Simulation summary

| formula | space group | functional | remark | formation enthalpy [eV atom⁻¹] | experiment |
|---|---|---|---|---|---|
| Ru5Nb3Ti2 | C2/m, monoclinic | HSE06 hybrid DFT | doubtful: it includes the strain energy of another functional's geometry | -0.61 | - |
| InScY6N8 | P2/m, monoclinic | r2SCAN meta-GGA | - | -1.77 | - |
| AgSbS2 | Pnma | HSE06 hybrid DFT | - | -0.24 | AgSbS2 (phase not stated): formation enthalpy = -103 kJ/mol (298 K, EMF) |
| InCu8 | I4/mmm, tetragonal | DFT (PBEsol) | - | 0.02 | - |
| Al4Cu15Ag | P4/mmm, tetragonal | WC | doubtful: it includes the strain energy of another functional's geometry | -0.14 | - |
| CuYCd | P-62m, hexagonal | OFR2 | - | -0.33 | - |
| Nb12Ta3Mo | Amm2 | PET-OMAD-S (machine-learned potential) | - | -0.01 | - |
| GaAl3Mg4Ba4 | I4mm, tetragonal | DFT (PBEsol) | - | -0.19 | - |
| InNi3 | I4/mmm, tetragonal | r2SCAN meta-GGA | doubtful: it includes the strain energy of another functional's geometry | -0.03 | InNi3 (P63/mmc): formation enthalpy = -47.1 kJ/mol (at 298 K) |
| CaSrBa2P2O | Immm, orthorhombic | HSE06 hybrid DFT | - | -1.71 | - |
| Ti5SbP2 | I4/mcm, tetragonal | PET-MAD-S 1.6 (machine-learned potential) | - | -1.05 | - |
| Ag4PtPdY6 | I4/mmm, tetragonal | DFT (PBEsol) | - | -0.57 | - |
| Ni3Pt3Fe7Mn | P4mm, tetragonal | WC | doubtful: it includes the strain energy of another functional's geometry | -0.05 | - |
| AlRu2La2 | C2/c, monoclinic | DFT-LDA | doubtful: it includes the strain energy of another functional's geometry | -0.34 | - |
| Al3Ga2BAs6 | Cm, monoclinic | MACE-MPA-0 (machine-learned potential) | - | -0.26 | - |
| Ba3Sr5S8 | Amm2 | r2SCAN meta-GGA | - | -2.33 | - |
| FeCo4Ni4 | I4/mmm | HSE06 hybrid DFT | doubtful: it includes the strain energy of another functional's geometry | -0.10 | - |
| SrZn2F6 | C2/m | r2SCAN+SOC | - | -3.11 | - |
| Ni2TbSi2 | I4/mmm, tetragonal | r2SCAN meta-GGA | doubtful: it includes the strain energy of another functional's geometry | -0.84 | - |
| TaZrHfS6 | P312, trigonal | r2SCAN+SOC | doubtful: it includes the strain energy of another functional's geometry | -1.58 | - |
| Ba4Pd8As4BiSb3 | Amm2, orthorhombic | DFT (PBEsol) | doubtful: it relaxed to a cell whose proportions differ from the given one's by over 8% | -0.78 | - |
| AlGaS2Se | Cc | r2SCAN meta-GGA | - | -0.98 | - |
| AlSc3Cu4Sr4N4 | I4mm, tetragonal | HSE06 hybrid DFT | - | -0.47 | - |
| Zn5STe4 | Imm2, orthorhombic | MACE-MPA-0 (machine-learned potential) | - | -0.54 | - |